Calculations on polar Pca2₁ Hf0.5Zr0.5O2 with cation-site La and anion-site H fractions of 3.12% and 1.56% respectively (relaxed lattice parameters and positions (zero stress), one Zr16Hf15LaO63H SQS, no configurational averaging) with r²SCAN (remark: not checked against measurements) yield an a-axis length of 5.279 angstrom, a b-axis lattice constant of 5.069 angstrom and a c-axis lattice parameter of 5.097 angstrom. Calculations on rock salt Zn0.67Mg0.33O with Sr on 4.17% of the cation sites (stress-free, one quasi-random Zn30Mg16Sr2O48 cell) with r2SCAN+rVV10 (remark: not checked against measurements) yield an a-axis length of 4.280 angstrom. With LDA, we obtain for Ca/Ti co-doped rocksalt Al0.67Sc0.33N with 2.08% Ca and 2.08% Ti on the cation sites (relaxed lattice parameters and positions (zero stress), one Al30Sc16TiCaN48 SQS, no configurational averaging) (remark: not checked against measurements) an a-axis length of 4.197 angstrom. With GGA-PBEsol, we obtain for AlN, layered hexagonal, buckling suppressed by constraint, cation-site dopants Zn (16.7%) and Ti (16.7%) (εxx = εyy = 0% referred to the wurtzite phase's (0001) plane, one SQS realization, Al32Zn8Ti8N48) (remark: not checked against measurements) an a-axis length of 3.168 angstrom and a c-axis lattice parameter of 4.505 angstrom. Calculations on Pca2₁ ZrO2 with La on 12.5% and W on 6.25% of the cation sites (relaxed lattice parameters and positions (zero stress), one Zr26La4W2O64 SQS, no configurational averaging) with GGA-PBEsol (remark: not checked against measurements) yield an a-axis length of 5.330 angstrom, a b-axis lattice constant of 5.129 angstrom and a c-axis lattice parameter of 5.145 angstrom. Calculations on zinc-blende-type AlN alloyed with Be and Hf at cation fractions of 12.5% and 12.5%, respectively (relaxed lattice parameters and positions (zero stress), one Al36Be6Hf6N48 SQS, no configurational averaging) with r2SCAN+rVV10 (remark: not checked against measurements) yield an a-axis length of 4.397 angstrom. Calculations on BaTiO3 in the perovskite structure with 4 Sr and 4 Hf substituting for Ba and Ti, respectively, per 8 f.u. (single stress-free SQS cell, P1, axes apc ≤ bpc ≤ cpc) with r2SCAN+rVV10 (remark: not checked against measurements) yield a unit-cell dimension a of 4.037 angstrom, a b-axis length of 4.050 angstrom, a c-axis lattice constant of 4.051 angstrom, a V/Z of 66.22 Å3, an average inter-octahedral bond angle at the shared anions of 169.7 deg and a maximum deviation from 90° of the angles between lattice vectors of 0.1 deg. Calculations on zincblende GaN with 16.7% Cr cation substitution (relaxed lattice parameters and positions (zero stress), one Ga40Cr8N48 SQS, no configurational averaging) with GGA-PBEsol (remark: not checked against measurements) yield an a-axis length of 4.495 angstrom. Calculations on zb-Zn0.67Mg0.33O:Ti with Ti on 4.17% of cation sites and compensating cation vacancies on 4.17% (relaxed lattice parameters and positions (zero stress), one Zn28Mg16Ti2O48 SQS, no configurational averaging) with r²SCAN (remark: not checked against measurements) yield an a-axis length of 4.570 angstrom. Calculations on a perovskite cell of 8 BaZrO3 units with 4 of its zirconium atoms replaced by hafnium (single quasirandom supercell, fully relaxed at zero pressure, P2/m phase, pseudocubic lattice parameters a ≤ b ≤ c) with GGA-PBEsol (remark: not checked against measurements; its symmetry isn't settled) yield a unit-cell dimension a of 4.164 angstrom, a b-axis length of 4.164 angstrom, a c-axis lattice constant of 4.176 angstrom, a V/Z of 72.41 Å3 and an average inter-octahedral bond angle at the shared anions of 174.4 deg. With r2SCAN+rVV10, we obtain for perovskite CaTiO3 with 6 Nd for Ca and 6 Al for Ti in 8 formula units (one quasi-random cell, stress-free, space group Pm, pseudocubic axes a ≤ b ≤ c) (remark: not checked against measurements) a unit-cell dimension a of 3.760 angstrom, a b-axis length of 3.770 angstrom, a c-axis lattice constant of 3.775 angstrom, a V/Z of 53.51 Å3, an average inter-octahedral bond angle at the shared anions of 162.5 deg and a maximum deviation from 90° of the angles between lattice vectors of 0.2 deg. Calculations on GaN, layered hexagonal, buckling suppressed by constraint, cation-site dopants Sr (12.5%) and Hf (12.5%) (relaxed lattice parameters and positions (zero stress), one Ga36Sr6Hf6N48 SQS, no configurational averaging) with GGA-PBEsol (remark: not checked against measurements) yield an a-axis length of 3.481 angstrom and a c-axis lattice parameter of 4.758 angstrom. With r²SCAN, we obtain for Si-substituted Pca2₁ Hf0.75Zr0.25O2, 6.25% of cation sites (relaxed lattice parameters and positions (zero stress), one Hf23Zr7Si2O64 SQS, no configurational averaging) (remark: not checked against measurements) an a-axis length of 5.309 angstrom, a b-axis lattice constant of 5.006 angstrom and a c-axis lattice parameter of 5.043 angstrom. With r²SCAN, we obtain for Na/In co-doped rocksalt ZnO with 25% Na and 25% In on the cation sites (relaxed lattice parameters and positions (zero stress), one Zn24Na12In12O48 SQS, no configurational averaging) (remark: not checked against measurements) an a-axis length of 4.449 angstrom. Calculations on orthorhombic PdSi (#62) (MnP-type, b < a < c) with GGA-PBEsol yield a unit cell dimension a of 5.557 angstrom, a cell length b of 3.442 angstrom and a c-axis lattice parameter of 6.084 angstrom. When PdSi (Pnma) is measured, a = 5.65, b = 3.4, c = 6.15 Å (powder, X-ray diffraction, on the paper's own axes). Calculations on Y-doped rocksalt Zn0.67Mg0.33O with Y on 12.5% of cation sites and charge-compensating cation vacancies on 6.25% (relaxed lattice parameters and positions (zero stress), one Zn23Mg16Y6O48 SQS, no configurational averaging) with r²SCAN (remark: not checked against measurements) yield an a-axis length of 4.339 angstrom. With LDA, we obtain for perovskite SrHfO3 with 2 Er for Hf and 1 O vacancy in 8 formula units (lowest arrangement found, stress-free, space group Pm, pseudocubic axes a ≤ b ≤ c) (remark: not checked against measurements) a unit-cell dimension a of 4.042 angstrom, a b-axis length of 4.073 angstrom, a c-axis lattice constant of 4.081 angstrom, a V/Z of 67.17 Å3, an average inter-octahedral bond angle at the shared anions of 153.9 deg and a maximum deviation from 90° of the angles between lattice vectors of 0.6 deg. With GGA-PBEsol, we obtain for Pca2₁ Hf0.5Zr0.5O2 with Sr on 3.12% and W on 3.12% of the cation sites (relaxed lattice parameters and positions (zero stress), one Hf15Zr15SrWO64 SQS, no configurational averaging) (remark: not checked against measurements) an a-axis length of 5.255 angstrom, a b-axis lattice constant of 5.049 angstrom and a c-axis lattice parameter of 5.073 angstrom. With GGA-PBEsol, we obtain for SrHfO3 (perovskite, 8 f.u.) with 1 Bi-for-Sr and 1 Na-for-Sr substitutions (stress-free P1 cell, most stable ordering found, pseudocubic frame with a ≤ b ≤ c) (remark: not checked against measurements; functionals give different space groups) a unit-cell dimension a of 4.055 angstrom, a b-axis length of 4.062 angstrom, a c-axis lattice constant of 4.066 angstrom, a V/Z of 66.96 Å3, an average inter-octahedral bond angle at the shared anions of 154.6 deg and a maximum deviation from 90° of the angles between lattice vectors of 0.7 deg. With LDA, we obtain for CaTiO3 in the perovskite structure with 2 Bi and 2 Sc substituting for Ca and Ti, respectively, per 8 f.u. (single stress-free SQS cell, P1, axes apc ≤ bpc ≤ cpc) (remark: not checked against measurements) a unit-cell dimension a of 3.823 angstrom, a b-axis length of 3.828 angstrom, a c-axis lattice constant of 3.836 angstrom and a V/Z of 56.13 Å3. With HSE, we obtain for Pca2₁ ZrO2 with La on 3.12% and V on 3.12% of the cation sites (relaxed lattice parameters and positions (zero stress), one Zr30LaVO64 SQS, no configurational averaging) (remark: not checked against measurements) an a-axis length of 5.314 angstrom, a b-axis lattice constant of 5.071 angstrom and a c-axis lattice parameter of 5.102 angstrom. With GGA-PBEsol, we obtain for layered hexagonal (held flat) Al0.75Sc0.25N with C on 2.08% of the anion sites and O on 2.08% of the anion sites (relaxed lattice parameters and positions (zero stress), one Al36Sc12CN46O SQS, no configurational averaging) (remark: not checked against measurements) an a-axis length of 3.396 angstrom and a c-axis lattice parameter of 4.266 angstrom. With r2SCAN+rVV10, we obtain for cubic (B1) Al0.67Sc0.33N with 4.17% cation-site Zn and 4.17% anion-site O substitution (relaxed lattice parameters and positions (zero stress), one Al30Sc16Zn2N46O2 SQS, no configurational averaging) (remark: not checked against measurements) an a-axis length of 4.224 angstrom. With r²SCAN, we obtain for ZnS (F-43m) a unit cell dimension a of 5.393 angstrom. In the lab, it shows a = 5.41 Å (quoted from Landolt-Börnstein).